{"formula": "Al2 Ga4 N3 P3", "sg": "#3", "case": "P-site Sn (Sn_{P}) (next to 4 Ga), site fraction 1/6", "xc": "OFR2", "theoretical occupied-unoccupied gap [eV]": 0.000}
{"formula": "NbPdCu4", "sg": "F-43m", "case": "Mn substituting for Nb, 1 in 4", "xc": "r2SCAN", "unit-cell edge length a [Å]": 6.763, "⟨dNN⟩ (dopant site, 16-fold coordination) [Å]": 2.844, "relative change in volume per atom [%]": -0.033}
{"formula": "Co2 Eu1 Si2", "sg": "#139", "xc": "SevenNet-l3i5 (machine-learned potential)", "C44 [GPa]": 67.85, "polycrystalline Poisson's ratio ν (Hill average)": 0.288, "speed of sound (longitudinal, polycrystalline) [km s⁻¹]": 5.299, "isotropic aggregate VS [km s⁻¹]": 2.893, "Debye temperature ΘD from the average sound velocity [K]": 385.7, "measured": "Debye temperature = 332 K (single crystal, calorimetric, low-temperature specific heat)"}
{"formula": "NiAs-type MgTe", "xc": "vdW-DF-cx", "theoretical widest gap in the density of states around EF [eV]": 1.002, "theoretical occupied-unoccupied gap [eV]": 1.002, "measured": "MgTe (F-43m): band gap = 3.5 eV (quoted in the Experimental column of Table 1)"}
{"formula": "Al1 Ga1 Li1 Ti1", "sg": "#25", "xc": "PBEsol", "theoretical bandgap [eV]": 0.00}
{"formula": "Ge4 Ta3 Zr2", "sg": "#14", "xc": "BEEF-vdW", "electronic DOS in a window of about ±0.4 eV centered on the Fermi energy [states/eV per atom]": 0.372}
{"formula": "Au2 La3 Mg3 Pd1", "sg": "#157", "xc": "rMGGAC", "electronic DOS in a window of about ±0.4 eV centered on the Fermi energy [states/eV per atom]": 0.851}
{"formula": "Cd3 Hg2 Te6 Zn1", "sg": "#1", "xc": "GAM", "theoretical widest gap in the density of states around EF [eV]": 0.307, "theoretical occupied-unoccupied gap [eV]": 0.307}
{"formula": "Ni1 Pt2", "sg": "#139", "xc": "HSE06", "remark": "doubtful: it includes the strain energy of another functional's geometry", "E_f [eV atom⁻¹]": -0.30}
{"formula": "Mg2GeSiO6", "sg": "P21/c", "case": "neutral Ge vacancy, 40-atom cell", "xc": "DD-RSH-CAM", "remark": "doubtful", "theoretical widest gap in the density of states around EF [eV]": 3.803}
{"formula": "perovskite YGaO3", "case": "Ga-site Cd (Cd_{Ga}), site fraction 1/8", "xc": "HSE06", "theoretical widest gap in the density of states around EF [eV]": 4.272, "theoretical occupied-unoccupied gap [eV]": 0.659, "total spin moment ms of the cell [Bohr magnetons]": 1, "largest single-site spin moment (m_max) [Bohr magnetons]": 0.223}
{"formula": "Al1 Ca2 Pt3 Si4", "sg": "#21", "case": "Pt-site Ir (Ir_{Pt}) (4-fold site), site fraction 1/9", "xc": "HSE06", "substitution energy E_sub [eV]": 0.52}